Calculated properties

Cd<sub>2</sub>HgS<sub>3</sub> (space group Cmc2<sub>1</sub>) / Stillinger-Weber (force field) / V/N 24.9 Å3/atom
tetragonal KN3 (space group I4/mcm), -2% uniaxial strain along [100] / DFT (LDA) / V/N 14.6 Å3/atom; vs observed: unstrained KN3 (I4/mcm): volume = 16.62 Å³/atom (diffraction)
Nb3Cu (space group Pm-3n) / DFT (r2SCAN) / V/N 16.6 Å3/atom
Ti3NbNi2 (space group Fmm2) / PET-OMat-S (machine-learned potential) / V/N 15.0 Å3/atom
PbSi<sub>4</sub>C (space group Imm2) / DFT (r2SCAN) / V/N 19.3 Å3/atom
Pb<sub>4</sub>ZnS<sub>4</sub>Se (space group R3m) / MACE-MPA-0 (machine-learned potential) / V/N 33.3 Å3/atom
ordered NbAs<sub>0.25</sub>P<sub>0.75</sub> (space group C2) / PET-OMat-S (machine-learned potential) / V/N 16.6 Å3/atom
PtAl3 (space group Cmcm) / DFT (LDA) / V/N 14.7 Å3/atom